Simulation summary

Compound & Symmetry & Case & Method & Remark & Volume per atom [Å^3/atom] & experiment \\
\hline
ordered Ge$_{0.625}$Si$_{0.375}$ & Cm & - & Tersoff (force field) & - & 21.6 & - \\
Ge2C & I-4m2 & - & r2SCAN & - & 15.1 & - \\
Zr-Ti-Zn-In compound ZrTi$_{2}$ZnIn$_{2}$ & I4/mmm & - & PET-OMat-S (machine-learned potential) & - & 19.1 & - \\
gold chromium oxide (Au$_{2}$CrO$_{2}$) & P-3m1 & - & r2SCAN & - & 13.1 & - \\
ordered Sc$_{0.25}$Ga$_{0.25}$Al$_{0.5}$N & P-42m & - & SCAN+rVV10 & - & 11.6 & - \\
Sc$_{4}$BiSb$_{3}$Se$_{4}$ & I4mm & - & N12 & - & 23.0 & - \\
calcium aluminum silicide (CaAlSi) & Imma & - & r2SCAN & - & 19.3 & - \\
Ga$_{5}$N$_{3}$P$_{2}$ & R3m & - & r2SCAN & - & 14.6 & - \\
wurtzite LiF & P63mc & - & PBEsol & - & 10.0 & LiF (Fm-3m): volume 8.17 Å³/atom (diffraction) \\
Ga3Al2P2Sb3 & R3m & - & PBEsol & - & 25.1 & - \\
Ba-In-Ga compound BaIn$_{2}$Ga$_{2}$ & I4/mmm & at 4 GPa & LDA & - & 22.7 & - \\
P$_{2}$S$_{3}$ & P2$_{1}$/c & - & rVV10 & doubtful: two programs disagree under rVV10 & 23.0 & - \\
Na$_{3}$Sr$_{2}$CaAsSb$_{2}$ & Amm2 & - & PET-OMat-S (machine-learned potential) & - & 29.9 & - \\
Rb3KH4 & Cmmm & - & r2SCAN+D3(BJ) & - & 25.2 & - \\
titanium tantalum molybdenum carbide (Ti$_{2}$TaMoC$_{4}$) & P2/m & - & PET-OMat-S (machine-learned potential) & - & 10.5 & - \\
TlCdSbCl$_{6}$ & P312 & - & LDA & - & 28.5 & - \\